Within rev-vdW-DF2, t-selenium (+1.5% [11-20] uniaxial strain) is found to have a frequency of the lowest Γ-point optical mode (negative values denote imaginary frequencies) of 120.7 cm-1.

Within DFT-r2SCAN, FeRh2Al (#123) (up-up-down spin configuration) is found to have a magnetization M of 0.41 μB/atom.

Within DFT-r2SCAN, AlPb2NbO6 (#38) (remark: doubtful) is found to have an average electron effective mass of 1.23 m0.

Within DFT-r2SCAN, Mn2Pt3Zn (#164) (remark: not the ground state) is found to have a density of states N(E) averaged over approximately E_F ± 0.4 eV of 0.411 states/eV per atom, a near-E_F spin polarization of -21.24 % and a largest local spin magnetic moment μ_spin of 4.099 Bohr magnetons.

Mg2Pb5S5Se2 (Cm) (-3% uniaxial strain along [010]) was studied in DFT-r2SCAN, where its cell volume per atom equals 24.6 Å³ per atom.

Within DFT-r2SCAN, In2Ga2BAs5 (#160) ((0001) biaxial strain, ε = -4.5%) is found to have a density of states N(E) averaged over approximately E_F ± 0.2 eV of 0.031 states/eV per atom, a strain energy of 45.74 meV per atom and an average in-plane stress (σ_xx + σ_yy)/2 (tensile > 0) of -7.477 GPa.

ZrNiGe (#62) (under uniaxial strain of +3% in the [100] direction, other dimensions fixed) was studied in DFT-PBEsol, where its density of states N(E) averaged over approximately E_F ± 0.4 eV equals 0.482 states/eV per atom, its strain energy equals 10.65 meV per atom and its uniaxial tensile stress (negative in compression) equals 7.358 GPa.

Within PET-OMat-S (machine-learned potential), Cd2SbPO6 (Cmcm) is found to have a cell volume per atom of 15.1 Å³ per atom.

WPd7 (I4/mmm) was studied in PET-MAD-S 1.6 (machine-learned potential), where its E_form equals -0.07 eV/atom.

Within EAM (force field), Pd5Cu4 (I4/mmm) (-2% biaxial strain in the (100) plane) is found to have a cell volume per atom of 13.4 Å³ per atom.

TiTaMo5 (#42) was studied in EAM (force field), where its frequency of the lowest Γ-point optical mode (negative values denote imaginary frequencies) equals 51.08 cm-1.

Within DFT-r2SCAN, CeIr3 (#166) (-0.8% [11-20] uniaxial strain) (remark: doubtful: the cells may differ in a second way, such as a distortion that only some of them made, so their differences needn't come from the stated change) is found to have a c-axis lattice parameter of 26.44 Å, a mean distance to the closest neighbouring atom of 2.713 Å, a shortest Ir–neighbor distance in the first coordination shell of 2.611 Å and a maximum distance from Ir to its first-shell neighbors of 3.557 Å. Experimentally, unstrained CeIr3 (rhombohedral PuNi3 type, R-3m) has a = 5.295, c = 26.219 Å (hexagonal setting, diffraction).